First-principles data

r²SCAN+rVV10 gives the (110) surface of GaSbO4 in P-421m an ionisation energy of 8.1 eV.
DFT (PBEsol) gives Sr2AgSc2Ge2VO12 in I41/acd an enthalpy of formation of -2.5 eV/atom.
r²SCAN+rVV10 gives Zn4Ge3Se10 in I-42d a crystal density of 5.10 g cm⁻³ and an energy relative to the most stable decomposition products of 10 meV atom⁻¹.
r2SCAN meta-GGA predicts that Ca2Pd12Cd2BN in #115 has a volume of 15 Å³ per atom.
r²SCANh gives KLiHfO3 in Cmcm (remark: without LO-TO splitting) a top zone-centre optical mode of 737 cm⁻¹.
phonons alone in r²SCAN, at 300 K predicts that C15 Laves phase BaPd2 in #227 (spin-orbit: if heavy) has a phonon contribution to the electrical resistivity at 300 K of 37.28 μΩ cm and an electronic mean free path ℓ at T = 300 K from r²SCAN, with any spin–orbit coupling correction included of 22.8 nm.
HSE06 hybrid DFT predicts that MgZn2Ti2Nb2O12 in #148 has a calculated electronic band gap of 5.0 eV.
r²SCAN+rVV10 gives PaRu3C in Pm-3m a magnetization M of 0.0 μB/atom.
r2SCAN meta-GGA gives scandium niobium selenide (ScNbSe2) in #187 an enthalpy of formation of -1.2 eV/atom.
r2SCAN meta-GGA predicts that the (100) surface of Zr2GeN4 in Fd-3m has a surface energy γ of 1.4 J/m2.
r²SCAN+U gives V2SiO4 in #227 (temperature: 300) a r2SCAN+U BTE 4ph share of heat-carrying phonon scattering at T = 300 K of 8.3 % and a phonon mean free path at 50% cumulative lattice thermal conductivity at 300 K (BTE, r2SCAN+U) of 94.2 nm.
r²SCAN+rVV10 predicts that GaAlN2 in Pmn21 has a crystal density of 4.78 g cm⁻³, an energy relative to the most stable decomposition products of 5 meV atom⁻¹ and an atomisation energy per atom of 5.28 eV/atom.
r2SCAN meta-GGA predicts that BiCl3 in R-3c has a volume of 30 Å³ per atom. Experiment gives BiCl3 (Pna21) a volume of 27.58 Å³/atom (diffraction).
r2SCAN meta-GGA predicts that Ba2TiSiN4 in #29 has a crystal density of 5.32 g cm⁻³, an energy relative to the most stable decomposition products of 79 meV atom⁻¹ and an atomisation energy per atom of 5.44 eV/atom.
r²SCAN+rVV10 gives cesium niobium molybdenum telluride (Cs3Nb3MoTe8) in #194 a G of 27 GPa and an elastic modulus (E) of 66 GPa.
PBEsol, with HSE06's band energies predicts that zincblende SnSi (carriers: electrons) has an electron mobility along the highest-mobility axis (full matrix elements) of 820 cm²/Vs, a weighted electron mobility μ(m*_DOS/me)^(3/2) of 950 cm²/Vs, an electron momentum relaxation time of 97 fs, a magnitude of the Seebeck coefficient at an electron concentration of 10¹⁸ cm⁻³ in that model of 440 μV K⁻¹, a percentage of n-type resistivity due to acoustic-phonon scattering, rounded to the nearest 5% of 75 % and a m*_DOS (electrons, HSE06 bands) of 1.10 m₀.
r2SCAN meta-GGA gives potassium titanium arsenide (KTiAs) in #129 a G of 7 GPa and an elastic modulus (E) of 18 GPa.
r2SCAN meta-GGA gives CmMnCo2Sn2 in #164 an enthalpy of formation of -0.3 eV/atom.
r²SCAN+rVV10 gives Cs3AsTe4 in #62 an enthalpy of formation of -0.8 eV/atom.
Boltzmann equation in PET-MAD, on a structure that the potential relaxed and DFT didn't gives magnesium zinc antimonide (Mg2ZnSb2) in #142 (temperature: 300) a relative coherence contribution to the lattice thermal conductivity at 300 K (BTE, machine-learned potential) of 22.50 %, a fraction of the scattering of heat-carrying phonons arising from four-phonon (4ph) processes at 300 K in a Boltzmann transport calculation with a machine learning interatomic potential (MLIP) of 7.3 %, a mean free path above which phonons carry half of the heat at 300 K (Boltzmann transport, machine-learned potential) of 63.7 nm, a phonon thermal conductivity along a at 300 K from the BTE with MLIP force constants of 1.34 W m⁻¹ K⁻¹, a lattice contribution to the thermal conductivity along b at 300 K (Boltzmann transport, ML interatomic potential) of 1.34 W m⁻¹ K⁻¹ and a c-axis lattice thermal conductivity at 300 K from the Boltzmann transport equation with a machine-learned potential of 1.17 W m⁻¹ K⁻¹.
r2SCAN meta-GGA predicts that niobium boride (Nb2B) in #63 has a G of 109 GPa and an elastic modulus (E) of 281 GPa.
r²SCAN+rVV10 predicts that lithium cadmium silicide (Li2CdSi) in #194 has a crystal density of 3.64 g cm⁻³, an energy relative to the most stable decomposition products of -3 meV atom⁻¹, an atomisation energy per atom of 2.58 eV/atom and a density of states at the Fermi energy of 0.08 per eV per atom.
strained cells' stresses (r²SCAN) gives cesium niobium indium phosphide (Cs4NbInP4) in #23 (temperature: 900, bands: hse06, carriers: holes, doping: 19) a longitudinal elastic constant supplied to AMSET of 28 GPa.
a learned potential, at 300 K with vibrations, on a structure that the potential relaxed and DFT didn't predicts that La8CN6 in #225 has a V(300 K) from an ML potential including phonons of 19.98 Å³ per atom.